Computed values

Formula; Symmetry; Case; expt.; Theory; Remark; Cell volume per atom [Å3/atom]
Pb2CaBr6; No. 12; -; -; rVV10; -; 33.9
BiFe2SbO8; No. 71; +0.8% axial strain in the [100] direction; -; SevenNet-0 (machine-learned potential); -; 12.1
Pb3BeSTe3; No. 160; -; -; hybrid DFT (HSE06); -; 34.2
Al2GaScN4; No. 65; +1.2% axial strain in the [100] direction; -; DFT (PBEsol); -; 9.4
Sc3HfZr2P6; C2/m; -; -; DFT (r2SCAN); -; 18.5
NaRbTe; No. 129; -; -; PET-OMat-S (machine-learned potential); -; 38.5
K2NiF4-type dicalcium silicate; -; biaxially strained by -1% in the (100) plane; unstrained Ca2SiO4 (P21/c): volume 12.32 Å³/atom (diffraction); PET-OMat-S (machine-learned potential); -; 10.8
Cu2RhAu; No. 123; -; -; DFT (r2SCAN); -; 13.5
ZrHf2Sr2O8; No. 12; -; -; DFT (r2SCAN); -; 15.2
Sc2BiSbO8; Cmmm; -; -; BLYP; -; 13.5
GaInNAs; No. 160; biaxially strained by -3% in the (0001) plane; -; N12; -; 18.0
TaSn3C; No. 221; -; -; TM; -; 19.2
CsMgAuSe2; Cmme; -; -; AM05; -; 30.0
Na3Ag2H5; No. 12; -; -; hybrid DFT (HSE06); -; 17.4
Be3Fe; No. 123; -0.8% axial strain in the [110] direction; -; r²SCAN-L; "not the ground state; doubtful: it relaxed to a cell whose proportions differ from the given one's by over 8%"; 8.5
Mg2Rb2AsSb; No. 99; -; -; DFT-LDA; -; 29.3